When zinc-blende AlSb is calculated with SCAN, the V/N is 29.3 Å^3/atom. Experiment gives it a volume of 28.86 Å³/atom (diffraction).

We ran r2SCAN meta-GGA on monoclinic K1 Lu1 O8 W2 (C2/c) (remark: without LO-TO splitting) and found that its highest Γ-point phonon frequency is 941 cm-1.

We ran OFR2 on CdCl2-type NiI$_{2}$ and found that its lattice constant a is 3.894 Å and its unit cell dimension c is 19.993 Å. As measured, it has a = 3.892 Å (CdCl2 type).

When B6P (R-3m) is calculated with optB86b-vdW, the heat of formation is -0.30 eV atom⁻¹. Experiment gives it a formation enthalpy of -129.7 kJ/mol, or -0.19204 eV/atom (298 K, from white phosphorus; uncertainty up to 25 kcal/mol; assumed Debye temperature used, vapour equilibrium).

We ran revTPSS on monoclinic Cu2 O5 S1 (C2/m) (remark: in its own antiferromagnetic order) and found that its magnetization M is 0.00 Bohr magnetons per atom. In experiments on CuS0.5O2.5 (alloy, C2/m), the saturation moment per atom is 0.0575 μB (along b, 1.5 K, neutron diffraction).

When pyrophanite (MnTiO$_{3}$) is calculated with r²SCAN+D3 (remark: D3 may have made this false), the V/N is 10.9 Å^3/atom. Experiment gives MnTiO3 (R-3) a volume of 10.89 Å³/atom (diffraction).

We ran revPBE+D3 on tetragonal Co1 O6 Ta2 (P4$_{2}$/mnm) (remark: D3 may have made this false; in its own antiferromagnetic order) and found that its magnetization M is 0.00 Bohr magnetons per atom.

When monoclinic Au1 I1 Te1 (P2$_{1}$/c) (geometry optimized at the r²SCAN+rVV10 level) is calculated with G0W0 and the Wannier-Mott model, for the lowest exciton, which may be dark or indirect (remark: with the binding by the Wannier–Mott model), the calculated optical (excitonic) gap is 1.48 eV. In experiments on it, the optical gap is 0.9 eV (approximate value, spectral reflectance).

When trigonal Bi4 Ge1 Te7 (P$\bar{3}$m1) is calculated with vdW-DF-cx, the V/N is 32.5 Å^3/atom.

When A15 V3Sn (Pm-3n) is calculated with BEEF-vdW, the V/N is 15.3 Å^3/atom. Measurements on it find a volume of 15.23 Å³/atom (diffraction).

We ran BEEF-vdW on YbVO4 (I41/amd) and found that its V/N is 13.7 Å^3/atom. In experiments on it, the volume is 12.87 Å³/atom (diffraction).

We ran r²SCAN+D3 on kosmochlor (NaCrSi$_{2}$O$_{6}$) and found that its heat of formation is -2.81 eV atom⁻¹.

When cubic Au1 In2 (Fm$\bar{3}$m) is calculated with r²SCAN0, the elastic stiffness coefficient c$_{33}$ is 101 GPa, the elastic stiffness coefficient c$_{44}$ is 31.0 GPa and the elastic stiffness coefficient c$_{66}$ is 31.0 GPa.

We ran optB88-vdW on rhombohedral AgTaO$_{3}$ (R3c) and found that its calculated direct gap E$_{g}$^dir is 2.01 eV.

When perovskite PrScO$_{3}$ is calculated with rev-vdW-DF2, the heat of formation is -3.67 eV atom⁻¹.

We ran HSE06 hybrid DFT on cubic Laves phase LuAl$_{2}$ (Fd$\bar{3}$m) and found that its V/N is 19.4 Å^3/atom.

We ran r2SCAN meta-GGA on fluorite-type PrH$_{2}$ and found that its heat of formation is -0.72 eV atom⁻¹. As measured, it has a formation enthalpy of -47.4 kcal/mol (298 K).

We ran rVV10 on 2H-MoSe$_{2}$ (P6$_{3}$/mmc) and found that its lattice constant a is 3.361 Å and its unit cell dimension c is 13.146 Å. As measured, MoSe2 (P63/mmc) has a = 3.286 Å (synchrotron powder XRD).

We ran MS2 on tetragonal B2 C1 Lu1 Ni2 (I4/mmm) and found that its compression modulus is 205 GPa.

We ran DFT (PBEsol) on monoclinic Eu1 O4 P1 (P2$_{1}$/c) and found that its orientation-averaged shear modulus G is 55.1 GPa, its aggregate Young's modulus is 142 GPa, its effective isotropic Poisson ratio is 0.284, its elastic stiffness coefficient c$_{11}$ is 233 GPa, its elastic stiffness coefficient c$_{12}$ is 59.4 GPa and its elastic stiffness coefficient c$_{13}$ is 67.7 GPa. As measured, Eu1 O4 P1 (P21/c) has a shear modulus of 63 GPa (monazite) and a Young's modulus of 162 GPa (polycrystal).

When orthorhombic I1 In1 (Cmcm) (geometry optimized at the r²SCAN+rVV10 level) is calculated with RPA, the cohesive energy per atom is 2.38 eV atom⁻¹. In the lab, it shows a cohesive energy of 2.35 eV per atom.

When monoclinic S3 Sn1 Tl2 (C2/m) is calculated with DFT (PBEsol), the heat of formation is -0.37 eV atom⁻¹.

We ran HSEsol on monoclinic H3 Na1 O6 Se2 (P2$_{1}$/c) and found that its V/N is 11.7 Å^3/atom.

When stannite Cu$_{2}$CdSnSe$_{4}$ (I$\bar{4}$2m) is calculated with PBE0, the V/N is 24.8 Å^3/atom. When Cu2CdSnSe4 (I-42m) is measured, the volume is 24.26 Å³/atom (diffraction).